Simulation summary

Formula & Symmetry & Case & experiment & Theory & Remark & Result \\
\hline
Th2Zr2N3 & C2/m & neutral N vacancy, N-rich & - & DFT (r2SCAN) & - & E_form 4.08 eV \\
Ni3InN & Pm-3m & (100) surface, no spin & - & DFT (r2SCAN) & - & γ_surf 1.29 J m⁻² \\
Ti6N5 & #12 & - & - & r2SCAN+rVV10 & - & bulk modulus 253 GPa \\
Ag2MgSiS4 & I-4 & - & - & the study of doping limits (r2SCAN, against HSE06's band edges) & - & Fermi-level limit for hole doping, measured upward from the top of the valence band 0.39 eV; n-type doping limit below the conduction band minimum 1.40 eV \\
CsKSnBi & #57 & - & - & r2SCAN+rVV10 & - & E_form -0.46 eV/atom \\
Ba3FeN3 & #176 & - & - & DFT (r2SCAN) & - & maximum atomic magnetic moment μ_max 1.56 Bohr magnetons; Js 0.00 T; FM stabilisation energy against the most favourable competing order -53 meV per magnetic atom \\
Bi4InSe7 & P3m1 & - & - & r2SCAN+rVV10 & - & average volume per atom 29.2 Å^3/atom \\
HfRu3B & #221 & - & - & DFT (r2SCAN) & - & average volume per atom 13.7 Å^3/atom \\
CaCu2Ga2 & #139 & (1 0 3) surface & - & the study of adsorption in HSE06+D4 (starting from r2SCAN's structures) & - & sulfur adsorption energy E_ads at the HSE06-D4 level -1.943 eV \\
Sr2MnZn2As2O2 & #139 & (1 0 5) surface & - & DFT (r2SCAN) & - & γ_surf 0.74 J m⁻² \\
La3Cu4Si4 & Immm & - & - & DFT (r2SCAN) & - & D_calc 6.09 g/cm^3; decomposition energy (negative if stable) -6 meV/atom; cohesive energy 4.84 eV/atom; Fermi-level density of states 0.39 per eV per atom \\
Sc6SeS5 & C2/m & (10-1) surface & - & r2SCAN+rVV10 & - & E_vac − EF 2.77 eV \\
wurtz-stannite Ag2CdSiS4 & - & - & band gap 2.56 eV (powder, diffuse reflectance) & hybrid DFT (HSE06) & - & calculated bandgap 2.20 eV \\
AuIr7N16 & #1 & - & - & DFT (r2SCAN) & - & G-modulus 181 GPa; elastic modulus 459 GPa \\
MgIrB & P6222 & - & - & r2SCAN+rVV10 & - & bulk modulus 197 GPa \\
triclinic WO3 & #2 & ruthenium substituting for tungsten (Ru(W)) & - & r2SCAN, against HSE06's band edges & - & defect donor level below the conduction band edge 1.71 eV; defect acceptor level above the valence band edge 1.65 eV; deepest defect level measured from the nearest band edge 1.32 eV \\
monoclinic Ga2S3 & Cc & - & formation enthalpy -122.8 kcal/mol (298 K) & r2SCAN+rVV10 & - & E_form -0.81 eV/atom \\
K2(NO2)(NO3) & #1 & (1 0 -1) surface & - & DFT (r2SCAN) & - & γ_surf 0.16 J m⁻² \\
Mg4VO5 & I4/m & (001) surface & - & r2SCAN+rVV10 & - & γ_surf 1.35 J m⁻² \\
ordered Ag2Te0.5Se2.5 & #1 & - & - & r2SCAN+rVV10 & - & calculated bandgap 0.61 eV \\
Ca2ZnAsN & #123 & - & - & DFT (r2SCAN) & - & D_calc 4.21 g/cm^3; decomposition energy (negative if stable) 88 meV/atom; cohesive energy 3.62 eV/atom; Fermi-level density of states 0.06 per eV per atom \\
Ti2SiC MAX phase & - & sodium at an interstitial site (Na(i)) & - & DFT (r2SCAN) & with one Si atom pushed out of its site, with the framework broken & interstitial sodium binding energy -3.47 eV \\
Cu3Mg(OH)6Cl2 & P-3m1 & - & - & r2SCAN+U+rVV10 & - & bulk modulus 51 GPa \\
ReOs & #187 & - & - & DFT (r2SCAN) & - & G-modulus 250 GPa; elastic modulus 625 GPa \\